Calculated properties

We ran PBEsol, Reuss's bound at 300 K on orthorhombic Ga5Zn4Pd2Ca3 [#71] and found that its Reuss bulk modulus at 300 K by PBEsol is 65.6 GPa.

We ran r²SCAN+rVV10 on monoclinic ThAg2Tl2Te4 [#12] and found that its computed band gap is 1.2 eV.

When tetragonal BaCs4As2 [#132] is calculated with r²SCAN+rVV10, the density-of-states mass of the electrons is 0.26 mₑ, the electron mass in the lightest direction is 0.22 mₑ, the electron mass in the heaviest direction is 0.31 mₑ, the electrons' distance to the next band at their edge is 0.68 eV, the density-of-states mass of the holes is 1.41 mₑ and the hole mass in the lightest direction is 0.93 mₑ.

When cubic InLi2As [#225] is calculated with HSE06 hybrid DFT, the computed band gap is 0.0 eV.

We ran r²SCAN+rVV10 on hexagonal SrLiP [#194] and found that its volume is 22 Å³/atom.

We ran r²SCAN+rVV10 on hexagonal Ba3CN3 [#176] and found that its density is 5.21 g/cm³, its cohesive energy is 4.81 eV/atom and its states at Fermi level is 0.13 per eV per atom.

We ran r2SCAN meta-GGA on InGaS2 [P-1] and found that its computed band gap is 2.0 eV.

We ran vdW-DF3-opt2 on SnBiAsTe [P-3m1] and found that its net moment is 0.0 μB/atom.

When antiperovskite InSc3B is calculated with DFT (PBEsol), the resistivity at 300 K of a square wire 8 nm wide is 129.1 μΩ cm.

When AgBi(IO3)4 [Cc] is calculated with HSE06 hybrid DFT, the computed band gap is 3.8 eV.

We ran an independent-particle absorption spectrum (r²SCAN, shifted to HSE06's gap) on tetragonal Ag2KPS4 [#121] (gap: HSE06, wavelength: 589, thickness: 500) and found that its computed height of the onset of absorption above the band gap is 1.16 eV, its spread of the onset of absorption between polarisations is 0.10 eV, its absorption coefficient at 589 nm is 0.00 per μm, its limiting solar efficiency of a film 500 nm thick is 1.3 %, its refractive index at 589 nm is 2.42 and its birefringence at 589 nm is 0.150.

We ran r2SCAN meta-GGA on Cs2P3 [Fmmm] and found that its electronic permittivity is 4.53.

When tetragonal AlNaGeO4 [#82] is calculated with r2SCAN meta-GGA, the energy of formation is -2.4 eV/atom.

When NiAs-type chromium monoselenide is calculated with r²SCAN+rVV10, the volume is 19 Å³/atom. In experiments on it, the volume is 17.97 Å³/atom (diffraction).

When rhombohedral CaGe2P2 [#166] is calculated with HSE06 hybrid DFT, the computed band gap is 0.0 eV.

We ran r2SCAN meta-GGA on CsLiS [P4/nmm] and found that its computed band gap is 2.9 eV.